GGA-PBEsol run on SnSi3C4 (space group P-43m), +0.5% uniaxial strain along [111] finished: volume = 11.6 Å³ per atom
GGA-PBEsol run on Ge₂Si (space group I4̄m2), +2% biaxial strain parallel to (110) finished: volume = 22.5 Å³ per atom
r²SCAN run on antifluorite Mg₂Sn finished: volume = 25.6 Å³ per atom [measured: volume 25.73 Å³/atom (diffraction)]
DFT-LDA run on ordered Mo₀.₅W₀.₅Te₂ (space group P6̄m2) finished: volume = 24.1 Å³ per atom
PBE+D4 run on HLiO (space group P4/nmm) finished: volume = 8.8 Å³ per atom [measured: volume 9.08 Å³/atom (diffraction)]
AM05 run on Pb₂S₆SnTi (space group Amm2) finished: volume = 28.3 Å³ per atom
GGA-PBEsol run on CaO₃Ru (space group Pnma), -1.6% axial strain in the [100] direction finished: volume = 11.1 Å³ per atom [measured: unstrained CaO3Ru (Pnma): volume 11.29 Å³/atom (diffraction)]
GFN1-xTB (tight binding) run on beta-Si3N4 (space group P63/m), at 9 GPa finished: volume = 10.9 Å³ per atom [measured: Si3N4 (P63/m) at ambient pressure: volume 10.39 Å³/atom (150 K, diffraction)]